DFT results

Task: estimate the HSE06@PBE result for HfSiO₄ (F4̄3m) ((001)-plane biaxial strain: -2.4%).
Answer: calculated smallest direct gap 6.322 eV

Task: estimate the LDA result for PbAl₂HfO₆ (R32).
Answer: calculated smallest direct gap 3.092 eV

Task: estimate the HSE06@PBE result for SnSi₅C₆ (P3m1).
Answer: calculated smallest direct gap 2.896 eV

Q: What does HSE06@PBE give for WMo₃Te₈ (Pmm2)?
A: The calculated smallest direct gap is 1.209 eV.

Q: What does HSE06@PBE give for Na3As-type Na₃Sb ((112̄0)-plane biaxial strain: -2.4%)?
A: The calculated smallest direct gap is 1.147 eV.
In the lab, Na3Sb (hexagonal, Na3As type, P63/mmc) shows a band gap of 1.1 eV (n-type).

Q: What does PBEsol give for tetragonal Ruddlesden-Popper Sr₃Hf₂O₇ (I4/mmm)?
A: The calculated smallest direct gap is 3.784 eV.

Q: What does HSE06@PBE give for a sheet of WMoSeS₂Te (uniaxial strain of +1.6% parallel to the shortest primitive vector, no Poisson relaxation)?
A: The calculated smallest direct gap is 2.125 eV.

Q: What does PBE give for Y₂GeO₅ (C2/c) ((001)-plane biaxial strain: +1.6%)?
A: The calculated smallest direct gap is 3.995 eV.

Task: estimate the HSE06@PBE result for Pb₄PtO₆ (R3̄c).
Answer: calculated smallest direct gap 1.335 eV

Q: What does HSE06@PBE give for CsY₂CAs (P4mm)?
A: The calculated smallest direct gap is 1.361 eV.

Task: estimate the HSE06@PBE result for Si3Ge3N8 (Pm) (+1.5% shear strain between [100] and [010]).
Answer: calculated smallest direct gap 4.659 eV

Task: estimate the PBE0@PBE result for YNbO4 (Cmmm) (at 2.5 GPa).
Answer: calculated smallest direct gap 5.159 eV
Measurements on YNbO4 (C2/c) find an optical gap of 4.4 eV (at an unstated temperature, from Tauc plots of transmittance, on a single crystal).